DFT results

CHGNet 0.3.0 (machine-learned potential) gives CdHgSe2 (space group P-4m2) a shear modulus (Hill average) of 4.13 GPa, a Young's modulus (Hill average) of 11.99 GPa, an elastic constant C11 of 53.51 GPa, an elastic constant C12 of 35.21 GPa, an elastic constant C13 of 38.80 GPa and an elastic constant C33 of 45.30 GPa.
r2SCAN meta-GGA predicts that NbWTi2O8 (space group Pm) has a density of states within about 0.4 eV of the Fermi level of 0.412 states/eV per atom.
HSE06 hybrid DFT gives PZT 50/50 (space group Pmm2) (initial symmetry Pmm2) a calculated band gap of 3.66 eV.
DFT (PBE) predicts that O3-NaScO2 (biaxially strained by -1.5% in the (0001) plane) has an energy relative to the unstrained cell of 5.643 meV/atom and a mean in-plane stress, positive in tension of -4.973 GPa.
DFT (PBEsol) gives CaCo4O8 (space group R-3m) a lattice constant a of 5.577 Å, a lattice constant c of 16.16 Å, a density of 4.622 g/cm³ and a mean distance to the nearest neighbour of 1.907 Å.
DFT (PBEsol) gives magnesium metasilicate (space group C2/m) a volume of 9.2 Å³/atom. Experimentally, MgSiO3 (Pbca) has a volume of 10.41 Å³/atom (diffraction).
WC gives Ga5AlN6 (space group P31m) a calculated smallest direct gap of 1.996 eV.
AM05 predicts that PbGe (space group F-43m) (at the lattice parameters of SnGe) has a density of states within about 0.2 eV of the Fermi level of 0.143 states/eV per atom.
DFT-LDA predicts that Sc2CO (space group R-3m) (-0.8% biaxial strain in the (0001) plane) has a density of states within about 0.2 eV of the Fermi level of 0.094 states/eV per atom.
DFT (PBEsol) gives Cs2Se (space group Fdd2) a formation energy of -1.02 eV/atom.
DFT (PBEsol) predicts that Sr2ZrSnO6 (space group I4/m) (biaxially strained by +1.5% in the (001) plane) has a volume of 13.7 Å³/atom.
DFT-LDA predicts that PtSnNb2Se8 (space group P3m1) (remark: doubtful: it includes the strain energy of another functional's geometry) has a formation energy of -0.55 eV/atom.